{"formula": "fcc Sb", "sg": "Fm-3m", "xc": "DFT-PBE", "density of states N(E) averaged over approximately EF ± 0.2 eV [states/eV per atom]": 0.723, "mean Fermi speed [10⁵ m/s]": 13.37}
{"formula": "AgNO2", "sg": "Imm2", "case": "+2.4% uniaxial strain along [100], other dimensions held", "xc": "rVV10", "electron band mass [mₑ]": 1.72}
{"formula": "In3GaSbP3", "sg": "R3m", "case": "-1.5% biaxial strain in the (0001) plane", "xc": "PET-OMAD-S (machine-learned potential)", "cell volume per atom [Å³/atom]": 25.6}
{"formula": "Fe2CrHf", "sg": "P4/mmm, No. 123", "xc": "DFT (LDA)", "density of states N(E) averaged over approximately EF ± 0.2 eV [states/eV per atom]": 1.072, "mean Fermi speed [10⁵ m/s]": 2.175}
{"formula": "TiZrPbCaO6", "sg": "Pm, No. 6", "case": "+3% biaxial strain in the (010) plane, other dimensions held", "xc": "SCAN", "remark": "doubtful", "electron band mass [mₑ]": 1.24}
{"formula": "Cs4Ge3S3", "sg": "Fmm2, No. 42", "case": "at 1.5 GPa", "xc": "DFT-r2SCAN", "length of lattice vector a [Å]": 8.814, "b-axis lattice constant [Å]": 10.16, "unit cell dimension c [Å]": 15.27, "density ρ [g cm⁻³]": 4.107, "nearest-neighbor distance averaged over all atoms [Å]": 2.783, "shortest S–neighbor distance in the first coordination shell [Å]": 2.206}
{"formula": "cubic CoZrF6", "sg": "Fm-3m", "case": "+2% biaxial strain in the (110) plane", "measured": "unstrained CoZrF6 (Fm-3m): volume 15.93 Å³/atom (diffraction)", "xc": "DFT-r2SCAN", "cell volume per atom [Å³/atom]": 16.6}
{"formula": "L12 FePd3", "case": "+1.2% biaxial strain in the (001) plane", "measured": "unstrained FePd3 (Pm-3m): saturation moment per atom 1.09 μB (experimental moment per formula unit)", "xc": "PW91", "net spin moment [μ_B/atom]": 1.05}
{"formula": "Co2SiGe", "sg": "Pmc2_1, No. 26", "case": "+0.8% uniaxial strain along [100]", "xc": "DFT-PBEsol", "density of states N(E) averaged over approximately EF ± 0.2 eV [states/eV per atom]": 0.699}
{"formula": "NbWSi2", "sg": "Immm, No. 71", "case": "on the lattice of TiNbSi2", "xc": "DFT-PBEsol", "bulk modulus B [GPa]": 200}
{"formula": "Zn2Mg3O5", "sg": "C2/m, No. 12", "case": "+1.6% biaxial strain in the (001) plane, other dimensions held", "xc": "PBE+D4", "remark": "doubtful", "hole effective mass (harmonic mean over directions) [mₑ]": 0.982}
{"formula": "In6Se5S", "case": "2D sheet, -1% biaxial strain in its plane", "xc": "PBE0@PBE", "theoretical electronic band gap [eV]": 3.11}
{"formula": "Zn3SiTe", "sg": "Pmmm, No. 47", "xc": "DFT-PBE", "theoretical electronic band gap [eV]": 0.00}
{"formula": "SnZn2O3", "sg": "Imm2", "xc": "SevenNet-l3i5 (machine-learned potential)", "cell volume per atom [Å³/atom]": 14.6}
{"formula": "Zn3Hg3Mg2S8", "sg": "P3m1, No. 156", "xc": "PW91", "theoretical electronic band gap [eV]": 0.37}
{"formula": "corundum V2O3", "sg": "R-3c, No. 167", "case": "at 15 GPa", "measured": "V2O3 (R-3c) at ambient pressure: ordered moment 1.2 μB (for V)", "xc": "DFT-PBE", "density of states at the Fermi level [states/eV per atom]": 0.198, "spin polarization near the Fermi level [%]": -0.94, "maximum site-projected spin moment [μ_B]": 0.771}
{"formula": "alpha-Si3N4", "case": "+2.4% uniaxial strain along [11-20], other dimensions held", "xc": "DFT-PBE", "nearest-neighbor distance averaged over all atoms [Å]": 1.756, "shortest N–neighbor distance in the first coordination shell [Å]": 1.746, "maximum distance from N to its first-shell neighbors [Å]": 1.781}
{"formula": "CdH2O2", "case": "2D sheet", "xc": "HSE06@PBE", "electron affinity [eV]": 1.98}
{"formula": "PbSnNa2I6", "sg": "P4/mmm, No. 123", "xc": "PBE0@PBE", "theoretical electronic band gap [eV]": 1.57}
{"formula": "RhCoAs", "sg": "P-62m, No. 189", "xc": "DFT-r2SCAN", "density of states N(E) averaged over approximately EF ± 0.2 eV [states/eV per atom]": 0.638, "spin polarization near the Fermi level [%]": -36.02, "maximum site-projected spin moment [μ_B]": 1.628}
{"formula": "GeSi9", "sg": "R3m, No. 160", "xc": "MACE-MPA-0 (machine-learned potential)", "formation energy [eV/atom]": 0.00}
{"formula": "GeSb2Te4", "case": "2D sheet", "xc": "DFT-PBE", "minimum optical phonon frequency ω_min at the Γ point (imaginary modes negative) [cm-1]": 27.34}
{"formula": "CdSnO2", "sg": "P21/m", "case": "at 2 GPa", "xc": "DFT-PBE", "hole effective mass (harmonic mean over directions) [mₑ]": 0.879}
{"formula": "NaAgClBr", "sg": "P3m1, No. 156", "xc": "DFT-PBEsol", "formation energy [eV/atom]": -0.99}
{"formula": "WTaS4", "sg": "P-6m2, No. 187", "xc": "PBE+D3(BJ)", "density of states N(E) averaged over approximately EF ± 0.2 eV [states/eV per atom]": 0.385}
{"formula": "GeSiO4", "sg": "C2221", "case": "+2% uniaxial strain along [001], other dimensions held", "xc": "DFT-PBEsol", "hole effective mass (harmonic mean over directions) [mₑ]": 2.587, "elastic strain energy [meV per atom]": 0.504, "longitudinal stress in uniaxial tension (+) or compression (−) [GPa]": 0.843}
{"formula": "Nb6CdIn", "sg": "Pm-3", "xc": "PET-OMat-S (machine-learned potential)", "formation energy [eV/atom]": 0.11}
{"formula": "B6N5P", "sg": "R32, No. 155", "xc": "PET-OMat-S (machine-learned potential)", "remark": "doubtful: it includes the strain energy of another functional's geometry", "formation energy [eV/atom]": -0.84}
{"formula": "InLaNb2O7", "sg": "I-4m2", "xc": "DFT (LDA)", "remark": "doubtful: it includes the strain energy of another functional's geometry", "formation energy [eV/atom]": -2.97}
{"formula": "GeSi3", "sg": "P2_1/m, No. 11", "xc": "DFT-PBE", "length of lattice vector a [Å]": 6.433, "b-axis lattice constant [Å]": 3.896, "unit cell dimension c [Å]": 6.746, "density ρ [g cm⁻³]": 3.082, "nearest-neighbor distance averaged over all atoms [Å]": 2.380, "angle β between the conventional lattice vectors a and c [°]": 90.02}
{"formula": "Cd3Y", "sg": "Fm-3m, No. 225", "measured": "a = 7.412 Å (diffraction)", "xc": "DFT-PBEsol", "length of lattice vector a [Å]": 7.047, "density ρ [g cm⁻³]": 8.088, "nearest-neighbor distance averaged over all atoms [Å]": 3.052}
{"formula": "In4PBi3", "sg": "Amm2, No. 38", "case": "+1% uniaxial strain along [010]", "xc": "DFT (LDA)", "cell volume per atom [Å³/atom]": 26.3}